Calculated properties

1. C54-titanium disilicide, (111) surface plane: PBEsol E<sub>surf</sub> 1.89 J m-2
2. MgPt<sub>3</sub>O<sub>6</sub> [#65]: r²SCAN Debye velocity v<sub>D</sub> 3.04 km s⁻¹, longitudinal sound velocity along the fastest direction 6.00 km s⁻¹, minimum acoustic velocity v<sub>min</sub> over all propagation directions 1.73 km s⁻¹, polycrystalline acoustic impedance 57.5 MRayl, minimum lattice thermal conductivity at room temperature (Cahill model) 1.06 W/(m K)
3. BaIn2Ge2 [P-3m1]: PBEsol density 6.16 g/cm^3, energy above the convex hull of competing phases 14 meV atom⁻¹, DOS at E<sub>F</sub> 0.13 per eV per atom
4. β-tellurium trioxide, wavelength: 193, thickness: 2000, diameter: 80, bias: 5, gap: HSE06, bands: semilocal: a photodiode's simulation (drift-diffusion, with HSE06's gap and AMSET on r²SCAN's bands) photodiode f<sub>3dB</sub> 4.38 GHz, quantum efficiency η at λ = 193 nm 100 %, bandwidth × quantum efficiency 4.38 GHz, photocurrent density at saturation 331.9 A/cm²
5. Ag<sub>3</sub>Ge<sub>5</sub>P<sub>6</sub> [#217]: r²SCAN volume 19.9 Å3/atom; vs observed: volume 19.64 Å³/atom (diffraction)
6. CoGa<sub>4</sub>Al [#140]: r²SCAN volume 15.3 Å3/atom
7. A15 Nb<sub>3</sub>Bi: r²SCAN volume 19.2 Å3/atom
8. ZnAl2GeN4 [I-42m]: HSEsol, of the electrons alone, at long wavelengths refraction index 2.158, birefringence Δn 0.001
9. potassium tetraborate [#2]: PBE0 net magnetization 0.00 Bohr magnetons per atom
10. iridium monosilicide [#198]: Meep, on r²SCAN wire-grid polarisation extinction ratio for 365 nm light 40.0 dB, optical transmission through the wire-grid polarizer (WGP) at 365 nm 62 %
11. Pd<sub>2</sub>Se<sub>3</sub> [#59], (001) surface plane: r²SCAN+rVV10 VBM depth below vacuum 4.88 eV
12. WNi8 [I4/mmm]: r²SCAN, intrinsic part, bands filled at 300 K (remark: without its moments) r²SCAN intrinsic SHC for a spin current polarized along its flow direction 25 ħ/e S/cm, σ<sub>SH</sub> (r2SCAN) 678 ħ/e S/cm
13. ZrMoAl [#38]: r²SCAN net magnetization 0.00 Bohr magnetons per atom
14. strontium tetraborate [#31], (010) surface plane: r²SCAN VBM depth below vacuum 6.32 eV
15. SrFeTeO<sub>6</sub> [#5], (021) surface plane: r²SCAN E<sub>surf</sub> 0.72 J m-2
16. Zr<sub>2</sub>ZnN [#194]: r²SCAN volume 16.3 Å3/atom
17. Sc<sub>2</sub>TiO<sub>5</sub> [#36]: r²SCAN volume 12.5 Å3/atom
18. Cu<sub>6</sub>ZnGe [#187]: PBEsol phonon-limited resistivity along the most conductive direction at room temperature 5.15 uOhm cm, ρ<sub>max</sub>/ρ<sub>min</sub> over crystal directions 1.54, electron-phonon resistivity at 77 K in the Ziman approximation 1.10 uOhm cm, temperature coefficient of resistivity (TCR) due to electron-phonon scattering at room temperature 0.358 % per K, τ<sub>Drude</sub>(300 K) 14.9 fs, DFT-PBEsol intraband plasma frequency 7.00 eV
19. KGdCuO3 [Immm]: r²SCAN+U computed Kane energy at the minimum direct band gap 0.00 eV, computed blueshift of the optical absorption onset from the electronic band gap 0.58 eV, birefringence value (Δn) at λ = 589 nm 0.500, n at 589 nm 2.33
20. SrSiTeO<sub>6</sub> [#149]: an optimally tuned hybrid (PBE-based, with a spin-orbit correction) min. direct gap minus E<sub>g</sub> (optimally tuned hybrid DFT) 0.17 eV
21. Sr<sub>3</sub>Ga<sub>4</sub>O<sub>9</sub> [#2]: HSE06 computed bandgap 4.68 eV
22. CaAg<sub>2</sub>GeSe<sub>4</sub> [#23]: r²SCAN+rVV10 volume 24.4 Å3/atom
23. Y<sub>2</sub>BiSe [#166]: r²SCAN+rVV10 density 7.09 g/cm^3, energy above the convex hull of competing phases 25 meV atom⁻¹, cohesion energy 5.05 eV/atom, DOS at E<sub>F</sub> 0.42 per eV per atom
24. LaFeRhGe<sub>2</sub> [#119]: r²SCAN+DMFT at 600 K with a fixed double counting DMFT luminous transmittance of a 10 nm thick metallic film 30 %, paramagnetic gap from the DMFT optics calculation 0.0 eV, ∫σ<sub>DMFT</sub>(ω)dω/∫σ<sub>band</sub>(ω)dω for ħω below 0.5 eV 86 %, absorption coefficient at a wavelength of 5000 nm from dynamical mean-field theory 26.0 per μm, DMFT-calculated reflectivity R at λ = 5000 nm 82 %, DMFT solar absorptance of a flat surface 47.7 %
25. Sr2Ga2O5 [Pbca]: r²SCANh ε<sub>∞</sub> 3.23, min ω<sub>opt</sub>(Γ) 54 cm⁻¹, frequency of the highest optical mode at the Γ point (LO–TO splitting included) 769 cm⁻¹
26. La<sub>8</sub>Ge<sub>5</sub>S [#82]: phonons alone in r²SCAN, at 300 K conduction-electron mean free path at room temperature calculated with r2SCAN plus any correction for spin-orbit interaction 1.1 nm, ρ<sub>ph</sub>(300 K) from r2SCAN with any SOC correction 350.05 uOhm cm
27. Sr<sub>2</sub>Ge<sub>3</sub> [#63], (131) surface plane: r²SCAN E<sub>surf</sub> 0.51 J m-2
28. Mg4CdTe5 [I-4], (120) surface: r²SCAN+rVV10 E<sub>surf</sub> 0.45 J m-2
29. CuCdAlTe3 [C2221]: HSEsol computed bandgap 1.92 eV
30. Ti<sub>2</sub>CN [#166]: r²SCAN width of the hyperbolic energy window 0.00 eV, chroma C* 8, CIELAB lightness 61, a* value 1, b* -8, minimum ħω_p over polarizations 6.22 eV
31. AgIn3P2Se2 [P-4m2]: TASK computed E<sub>g</sub>,dir^TASK − E<sub>g</sub>,fund^TASK 0.00 eV
32. SbAs<sub>3</sub>Se<sub>6</sub> [#11]: AMSET without the carriers' screening of phonons (r²SCAN's bands fitted to HSE06's, with spin-orbit coupling) POP share of the total electron scattering rate at 600 K (pure crystal) 93 %, ratio of the maximum n-type power factor along the best axis to the worst-axis power factor at the same carrier concentration (AMSET, 600 K) 19.5, AMSET-calculated best-axis power factor (PF) at 600 K, maximized over electron concentration 15.5 μW/(cm K²), electron conductivity σ<sub>n</sub> at 600 K (10¹⁹ electrons/cm³, AMSET) 47 S/cm, μ<sub>e</sub> (n = 10¹⁹ cm⁻³, 600 K, AMSET) 30 cm²/Vs